Simulation summary

[mBJ] SrCO3 (space group #160), -0.75% (11-20) biaxial strain: theoretical band gap Eg = 7.00 eV
[DFT (r2SCAN)] Al5N3As2 (space group #8): theoretical band gap Eg = 0.00 eV
[hybrid DFT (HSE06)] MnAu2 (space group #71), cell parameters taken from MnPt2: theoretical band gap Eg = 0.00 eV
[r2SCAN+D3(BJ)-ATM] NbSi3C4 (space group Cm): theoretical band gap Eg = 0.00 eV
[HSEsol] TiPd5Si4 (space group P4/mmm), on the lattice of TiRu5Si4: theoretical band gap Eg = 0.00 eV
[DD-r2SCANH] FrBa2F5 (space group #139), cell parameters taken from FrPb2F5: theoretical band gap Eg = 10.32 eV
[HISS] Nb5Fe (space group #65): theoretical band gap Eg = 0.00 eV
[mBEEF] YGaSe3 (space group P3m1), on the lattice of YInSe3: theoretical band gap Eg = 0.40 eV
[RS-DDH+SOC] ordered Cs1.5Rb0.5Te (space group #115): theoretical band gap Eg = 3.32 eV
[mBEEF] Ti3WCN3 (space group #123): theoretical band gap Eg = 0.00 eV
[hybrid DFT (HSE06)] InGaAl2P4 (space group P-42m), +2.4% uniaxial strain along [001]: theoretical band gap Eg = 2.20 eV
[HISS] MoPt2Cu (space group #47): theoretical band gap Eg = 0.00 eV
[PBEsol+D3(BJ)] Ga4PAs2Sb (space group #111) (remark: doubtful: the gap is so narrow that the bands may be crossed or inverted): theoretical band gap Eg = 0.14 eV
[hybrid DFT (HSE06)] LiYS2 (space group P-3m1): theoretical band gap Eg = 2.90 eV
[hybrid DFT (HSE06)] CsNaK4I6 (space group C2/m): theoretical band gap Eg = 4.80 eV
[HISS] Ga3In2As4Sb (space group #8): theoretical band gap Eg = 1.11 eV
[DFT (r2SCAN)] InAlB2N4 (space group #6): theoretical band gap Eg = 2.62 eV
[GLLB-SC] HBr phase III (space group Cmc21): theoretical band gap Eg = 8.22 eV
[WC] MgCuZn (space group #74): theoretical band gap Eg = 0.00 eV
[HSE06+D3(BJ)] Ag2TeBr6 (space group #148): theoretical band gap Eg = 2.87 eV
[DFT (r2SCAN)] Cs4OBrI (space group #107): theoretical band gap Eg = 1.22 eV
[DD-PBE0] ZnAl2O4 spinel, -2.25% strain along the [111] axis, no transverse cell relaxation: theoretical band gap Eg = 7.45 eV
[WC] Hf2Sn (space group P63/mmc): theoretical band gap Eg = 0.00 eV
[DFT (PBEsol)] NiPtF6 (space group #148), +1.5% (10-10) biaxial strain: theoretical band gap Eg = 0.91 eV
[hybrid DFT (HSE06)] W2CoCu (space group #25), cell parameters taken from W2CoPt: theoretical band gap Eg = 0.00 eV
[DFT (PBEsol)] HgZn4SSe4 (space group I-4m2): theoretical band gap Eg = 0.63 eV
[hybrid DFT (HSE06)] Ti2N2O (space group #139): theoretical band gap Eg = 1.74 eV
[hybrid DFT (HSE06)] IrRhZnGa (space group #216): theoretical band gap Eg = 0.00 eV
[optB86b-vdW] ZrHfSe4 (space group C2/m): theoretical band gap Eg = 0.37 eV
[hybrid DFT (HSE06)] MgScNO (space group #123), pressure: 2.5 GPa: theoretical band gap Eg = 1.96 eV
[DFT-LDA] LaBS3 (space group #12): theoretical band gap Eg = 1.61 eV [experiment: LaBS3 (Pna21): band gap 2.9 eV (powder, diffuse reflectance)]
[DFT (r2SCAN)] ordered Cs1.5K0.5Te (space group #115): theoretical band gap Eg = 2.11 eV